Computed values

1. BaCa3O4 in Pm-3m: DFT-PBEsol bulk modulus B0 99 GPa
2. C6H9N3S2 in P21: DFT (LDA) (remark: doubtful) average electron effective mass 2.74 m_0
3. InO4Sb in Cmmm, cell parameters taken from BiSbO4: DFT (r2SCAN) (remark: doubtful: the gap is so narrow that the bands may be crossed or inverted) computed Eg (direct) 0.023 eV
4. CuSbTe in Pmn21: MACE-MPA-0 (machine-learned potential) V/N 25 Å3/atom
5. BiOI, sheet, +0.75% biaxial strain in its plane: rSCAN CBM depth below vacuum 4.9 eV
6. GaO4Ta in P1: DFT-PBEsol (remark: doubtful) hole effective mass mh* harmonically averaged over directions 3.221 m_0
7. MnSb2Sr in P4/nmm, -0.75% equibiaxial strain in (001): DFT-PBEsol max. atomic spin moment ms 3.526 μB, energy difference ΔE with respect to the unstrained lattice 0.964 meV/atom, mean in-plane normal stress in the tension-positive convention -0.726 GPa [observed: unstrained MnSb2Sr (orthorhombic Pnma): ordered moment 4 μB (single crystal, for Mn, 80 K, single-crystal neutron diffraction)]
8. Ga3In3PSb5 in Pmm2, -1.2% equibiaxial strain in (001): DFT (r2SCAN) V/N 25 Å3/atom
9. rhombohedral perovskite LaNiO3, +1.5% equibiaxial strain in (0001): PBEsol+DMFT largest screened d-shell local moment in the paramagnetic phase 0.578 μB, largest instantaneous d-shell magnetic moment 1.357 μB, quasiparticle mass renormalization 2.766
10. VPd2 in Immm, +2% biaxial strain in the (010) plane: DFT (LDA) mean density of states in a window of roughly ±0.2 eV centred on EF 0.884 states/eV per atom, ⟨vF⟩ 3.645 10⁵ m/s
11. Li2MnCl4 in I-42m: PBEsol+SOC net magnetization 0.7 Bohr magnetons per atom
12. CdHgZn6Te8 in Cm, -1.5% uniaxial strain along [010]: DFT (r2SCAN) average electron effective mass 0.10 m_0